DFT results

r²SCAN run on PbSi₃C₂Ge₂ in Cmm2, No. 35, pressure: 5 GPa finished: lattice constant a = 6.256 Å, lattice constant b = 7.803 Å, lattice constant c = 5.284 Å, density = 5.933 g/cm³, mean distance to the nearest neighbour = 2.079 Å, mean distance from the Pb site to its 2 nearest neighbours = 2.453 Å
GGA-PBE run on corundum-type V₂O₃, -2% uniaxial deformation along [11̄00] finished: volume = 9.8 Å³ per atom [measured: unstrained V2O3 (R-3c): volume = 9.86 Å³/atom (diffraction)]
GGA-PBE run on LiNbO2 in P63/mmc, +1% biaxial strain in the (0001) plane, other dimensions held (remark: without LO-TO splitting) finished: highest zone-center phonon frequency = 672 cm⁻¹
GGA-PBEsol run on 2H-ScCuO₂ in P6₃/mmc, No. 194, (0001)-plane biaxial strain: -1% finished: energy relative to the unstrained cell = 2.319 meV/atom
LDA run on In4PAs2Sb in Pm, -3% uniaxial strain along [010], other dimensions held finished: calculated band gap = 0.00 eV
GGA-PBEsol run on WZrCuO₆ in P4₂nm, No. 102, (110)-plane biaxial strain: -1% finished: volume = 11.4 Å³ per atom
GGA-PBEsol run on CoNiO₂ in R3̄m, No. 166, (0001)-plane biaxial strain: +2.25% finished: calculated band gap = 0.00 eV
GGA-PBEsol run on NiPdFe₆ in P4/mmm, No. 123, (001)-plane biaxial strain: -4.5% finished: volume = 11.7 Å³ per atom